Formula	Space group	Case	experiment	Theory	Remark	Result
amorphous In-Ga-Zn oxide (In:Ga:Zn = 2:3:1)	-	Ga atom (bonded to 4 O; to 5 O without the defect; 3.89 Å from the defect) at an O vacancy holding two H (charge 0; as two H on metals; the missing O was bonded to 2 In and 2 Ga; nearest metals Ga at 2.2 Å, In at 2.3 Å, In at 2.4 Å, Ga at 2.5 Å and In at 3.4 Å)	-	HSE06 on r2SCAN geometries	such values missed their lab check; a learned potential made the glass	quadrupole coupling C_Q of ⁷¹Ga 28.3 MHz
hydroxyl-terminated monoclinic-phase ZrO$_{2}$(001) carrying 7.5 bridging OH groups per nm², after 3.7 OH groups per nm² were each replaced by one Cl	-	simulation cell with a 1.07 nm² cross-section parallel to the surface	-	rev-vdW-DF2//r2SCAN+rVV10	-	shift of the vacuum level from the unmodified surface (against the potential deep in the slab) 0.79 eV
Nb/Ti(0001) (single adatom, B step, triangular microfacet)	-	-	-	RPBE	the same calculation in r2SCAN+rVV10 missed its lab check on metal adatoms; the adatom is metastable, as it's lower once it enters or rearranges the surface	adsorption energy at the step's foot, from the free atom (negative if bound) -5.921 eV
a Ge vacancy near the interface of SiO2 on Ge(001)	-	4.9 Å into the Ge from interface 1, at a site bonded to 4 Ge	-	r²SCAN	one site in one model; not converged with the cell's size; the same calculation in HSE06 missed its lab check	transition level above valence band of Ge (-1/-2) 0.08 eV
*HCOOH → *CHOH + *O on Mo(321) predosed with fluorine to 10.8 atoms nm⁻²	-	1.11 nm² of surface per periodic cell	-	r2SCAN+rVV10//rev-vdW-DF2	the same calculation in rev-vdW-DF2 missed its lab check on clean surfaces' barriers	activation barrier from the adsorbed reactant 0.32 eV; reverse activation barrier from the separately adsorbed products 0.95 eV; energy of the transition state less that on the clean surface, both relative to the gas 1.10 eV
bare (010) facet of the β polymorph of Ga$_{2}$O$_{3}$	-	ordered monolayer of the carboxylic acid C7H6O2 (R-COOH → RCOO* + H*, R = phenyl, H* on a surface anion), 4.37 molecules/nm², 3 per cell	-	rev-vdW-DF2	this kind of calculation missed its lab check	monolayer thickness (from the uncoated surface's top atom to the molecules', not counting H) 6.1 Å
c-BAs	-	V$_{\mathrm{As}}$, N↑ − N↓ equivalent to 0 μB at q = +1 and 1 μB at q = 0	-	HSE	the same atoms are lower as another defect	mass-weighted displacement ΔQ between the charge states (+1/0) 0.83 amu^½ Å; largest displacement of an atom between the charge states (+1/0) 0.05 Å
gaseous SbH2(OMe)	-	name: dihydrido(methoxo)antimony	-	binary-encounter-Bethe (BEB) theory on Hartree-Fock orbitals with an ωB97M-V threshold	this method missed its lab check	peak total electron-impact ionization cross section 9.25 Å²
AlN (10$\bar{1}$0) surface, otherwise clean	-	reaction H* + H* → H2(g) (recombinative desorption) at two top atoms that face each other across a trough (Al-H and N-H), cell cross-section 1.23 nm² parallel to the surface	-	r2SCAN+rVV10	-	zero-point correction to the activation barrier -0.07 eV; zero-point correction to the reaction energy (to the separated products) -0.20 eV
Ru at the coincidence interface of Ir(111) with N-terminated WC-type TaN(0001)	-	most stable site, one solute atom per 1.02 nm², matched at 16:13 surface cells, rotated by 13.9°, TaN strained by 2.7% and 2.7%	-	r²SCAN	an idealized interface, with no sites tried inside the TaN	shortest Ru-N distance from the solute 1.95 Å; shortest Ru-Ir distance from the solute 2.57 Å; Bader charge of the Ru solute 0.62 e; Hirshfeld magnetic moment of the Ru solute 0.00 μB; Voronoi volume of the Ru solute 15.3 Å³
amorphous SiO$_{2}$ surface model (OH coverage = 4.1 nm⁻²)	-	band of the symmetric N-C stretch of CH3 bonded to N (one mode per cell) at the reacting site before the step O-H* + O-SiMe2(NMe2)* → (O)2SiMe2* + HNMe2 (earlier: SiMe2(NMe2)2 binds at O-H and loses NMe2 as HNMe2), cell covering 1.5 square nanometres	-	GGA-PBEsol	such values missed their lab check in r2SCAN+rVV10; one small patch, and a learned potential made the glass	harmonic wavenumber 950 cm-1
wurtzite GaN	-	V$_{\mathrm{N}}$–Fe$_{\mathrm{Ga}}$ complex, net spin moment: 5 μB for charge +3, 4 μB for charge +2, metastable defect configuration for charge +2	-	HSE	the carrier moves to other atoms on the way, and a lower barrier may exist; such barriers missed their lab check, and real ones can be far lower	Marcus capture barrier (electron capture at charge +3) 1.11 eV
otherwise H-covered Si(110)	-	band of the bend of SiH bonded to Si (mixed with the bend of SiH bonded to three Si; one mode per cell) at the reacting site after the step SiH2CH3* → SiH* + CH4(g) (at two bonded surface atoms (Si-SiH2CH3 and Si-H)), 1.3 nm² cell	-	r2SCAN+rVV10	not checked against measurements; the product may have lower forms	infrared intensity (per cell, field normal to the surface) 0.5 km/mol
Ru(cod)(CO)3 adsorbed on Ru(0001) precovered with 7.5 NH per nm²	-	1.59 nm² cell, cod: 1,5-cyclooctadiene	-	RPBE//rev-vdW-DF2	the same calculation in rev-vdW-DF2 missed its lab check on clean surfaces; it may split as it lands; the layer has a lower arrangement that the search missed	adsorption energy (negative if bound) 0.14 eV
decomposition of surface-bound C$_{2}$H$_{2}$ to 2 surface-bound CH fragments on the Ir(100) facet	-	-	-	rev-vdW-DF2	this method missed its lab check	activation barrier from the adsorbed reactant 1.28 eV; energy of the transition state relative to the gas-phase reactant -2.43 eV
clean AlAs(001)-c(4×4)β	-	reaction AsH2C(CH3)3(g) → AsHC(CH3)3* + H* (dissociative adsorption) at the two atoms of one dimer (bare As and bare As), the dimer is the middle one of its block, 1.28 nm² cell	-	HSE06-D3(BJ)//r2SCAN+rVV10	not checked against measurements	adsorption energy before reaction (negative if bound) -0.71 eV; reaction energy (from the separated reactants to the product, at the best site found) -0.99 eV
3C-SiC	-	Ca$_{\mathrm{Si}}$, q = +1, 3 unpaired spins	-	HSE06 (partly with r2SCAN force constants) + T-matrix	not checked against measurements; the defect's scattering is probably a little low; a charged defect's resonance can depend on the cell's size; leaves out scattering by the defect's spin or reorientation; from a small supercell, whose images affect the defect strongly	lowest resonant phonon-scattering frequency (sharp or broad, from the scattering phase shifts) 2.3 THz
interstitial O near the interface of monoclinic HfO2(001) on amorphous SiO2	-	2.2 Å into the monoclinic HfO2 from interface 1, bonded to 2 Hf + 1 O at charge +2, bonded to 2 Hf + 1 Si at charge -2	-	r²SCAN	one site in one model; the defect moves or rebonds away from this site; its depth differs with its charge; the same calculation in HSE06 missed its lab check	transition level above valence band of monoclinic HfO2 (+1/0) 1.11 eV
a-InGaO (In:Ga = 2:1)	-	O atom (bonded to 4 In; 2.79 Å from the defect) at an O vacancy holding two H (charge 0; as two H on metals; the missing O was bonded to 2 In and 2 Ga; nearest metals Ga at 2.0 Å, Ga at 2.0 Å, In at 2.6 Å, In at 2.6 Å and Ga at 3.5 Å)	-	r²SCAN	such values missed their lab check; a learned potential made the glass	quadrupole coupling C_Q of ¹⁷O 2.40 MHz; field-gradient asymmetry η 0.59
a-InGaO (In:Ga = 3:1)	-	O atom (neighbours In at 2.05 Å (which has 5 O), In at 2.11 Å (6 O), In at 2.12 Å (5 O)), pristine, quenched model 8, 1 eV broadening, energies calibrated against the measured ZnO peak	-	r2SCAN with a full core hole	such values missed their lab check; a learned potential made the glass	onset of the O K-edge absorption (where the cross-section reaches 0.25 Mb) 531.30 eV; centroid of the O K-edge absorption (over 528 to 548 eV) 538.37 eV; peak energy of the O K-edge absorption (1st of 5 peaks) 532.9 eV; peak energy of the O K-edge absorption (2nd of 5 peaks) 535.7 eV; peak energy of the O K-edge absorption (3rd of 5 peaks) 539.3 eV; peak energy of the O K-edge absorption (4th of 5 peaks) 541.4 eV
Co(0001) (clean surface)	-	N atom (in C6H18N3Ti; bonded to 2 C and Ti; one of 2 alike) of the adsorbed product of the step Ti(NMe2)4 → Ti(NMe2)3* + NMe2*, coverage 1.19 × 10¹⁴ cm⁻²	-	r2SCAN on r2SCAN+rVV10 geometries	the product may have lower forms; the hole is probably overscreened in this small cell	Bader charge of N (with the core hole, counting its charge) -1.18 e; adsorbate's gain of Bader electrons with the core hole (which overstates the charge transfer) 0.75
near-interface Ga dangling bond (3 × N back bonds) with OH added, SiO$_{2}$ on polar Al$_{0.25}$Ga$_{0.75}$N faces	-	interface 1: metal-face Al$_{0.25}$Ga$_{0.75}$N(0001)/SiO$_{2}$, 0.6 Å into Al$_{0.25}$Ga$_{0.75}$N	-	r²SCAN	one site in one model; shallow levels aren't counted; a lower structure may be missing; the passivant also bonds to other atoms	stable charge across the gap of Al0.25Ga0.75N 0.00 e
hydroxylated alpha-phase Al$_{2}$O$_{3}$ (0001) with 15.3 × 10¹⁴ bridging OH groups per cm²	-	I atom (in HfI3; bonded to Hf; accepting an H bond from O; one of 3 alike) of the adsorbed product of the step O-H* + HfI4 → O-HfI3* + HI, coverage 0.73 × 10¹⁴ cm⁻²	-	PBEsol ΔSCF on r2SCAN+rVV10 geometries	not checked against measurements; the product may have lower forms	core-level I 3d5/2 binding-energy shift (relative to I bonded to Hf in gaseous HfI4) -2.90 eV
Ta(110) (clean surface)	-	surface Ta atom (bonded to 10 Ta, and to N of the adsorbate; level with the adsorbate-free surface's top heavy atom; one of 2 alike) beside the adsorbed product of the step NH3 → NH2* + H* (NH3 dissociates at a bond to H), coverage 0.81 × 10¹⁴ cm⁻²	-	r2SCAN on r2SCAN+rVV10 geometries	the product may have lower forms	Bader charge of Ta (ground state) 0.02 e; Bader charge of Ta (with the core hole, counting its charge) -0.65 e
ethyl alcohol adsorbed on an uncovered niobium (110) surface	-	coverage 0.81 × 10¹⁴ cm⁻², molecular state	-	r2SCAN+rVV10	this method missed its lab check; at best metastable, as a reacted form is lower in r2SCAN+rVV10	adsorption energy (negative if bound) -1.16 eV
reaction Ni(tmeda)Cl$_{2}$* + Al(C$_{2}$H$_{5}$)$_{2}$* → Ni(tmeda)Cl* + Al(C$_{2}$H$_{5}$)$_{2}$Cl* on Al-terminated NiAl(100)	-	tmeda: tetramethylethylenediamine	-	rev-vdW-DF2	further bonds break past the saddle	Ni-Cl distance in the transition state (breaking bond) 3.90 Å; Cl-Al distance in the transition state (forming bond) 3.13 Å; magnitude of the transition state's imaginary frequency (rigid slab) 45 cm-1; net Bader charge on the adsorbate in the transition state -3.22 e; zero-point correction to the forward barrier 0.00 eV
amorphous In-Ga-Zn-O (In:Ga:Zn = 3:1:2)	-	In atom (with a share of the trapped electrons; neighbours O at 2.16, 2.30, 2.44, 2.47 and 2.56 Å; nearest metal Zn at 2.69 Å; 1.86 Å from the defect) at an O vacancy holding one H (charge -1; as H on metal; the missing O was bonded to 1 In and 2 Zn; nearest metals Zn at 1.8 Å, In at 1.9 Å, Zn at 1.9 Å, In at 3.1 Å and Ga at 3.5 Å)	-	HSE06 ΔSCF on r2SCAN geometries	not checked against measurements; a learned potential made the glass; it may ionize in a larger cell; metals trap two of the electrons, and in HSE06 such forms are almost never as stable as charge +1; without the cell's charged background, about 0.2 eV higher per unit of positive charge	core-level In 3d binding-energy shift (relative to its element's mean in the defect-free film) -0.50 eV
rock salt ZnO with Ti on 4.17% of the cation sites and compensating vacancies on 4.17% of the cation sites	-	stress-free, one quasi-random Zn44Ti2O48 cell	-	r²SCAN	not checked against measurements	lattice constant a 4.260 Å
V_N–OH complex near the Si$_{3}$N$_{4}$/Si(001) interface	-	z = 0.1 Å into Si, with z = 0 at interface 1	-	HISS	one site in one model; the passivant doesn't stay bonded at the defect; the same calculation in HSE06 missed its lab check	transition level above valence band of Si (+2/0) 0.01 eV
gas-phase dissociative electron attachment e⁻ + ScCl3(PMe3) → ScCl3⁻ + PMe3	-	-	-	B2GP-PLYP-D3(BJ)//ωB97X-D3(BJ)	not checked against measurements	thermochemical threshold energy at 0 K -0.06 eV
SnO$_{2}$	P4$_{2}$/mnm	rutile phase	a = 4.72, c = 3.18 Å (powder, room-temperature XRD)	r²SCAN	-	lattice constant a 4.762 Å; lattice constant c 3.203 Å
2H-WS$_{2}$	-	N$_{\mathrm{S}}$–N$_{\mathrm{S}}$ complex, 2H polytype, at the measured lattice, charge 0, Cs symmetry, local vibrational mode: the 3rd highest of 8, shared by the defect's N and N	-	GGA-PBEsol	-	harmonic wavenumber 598 cm-1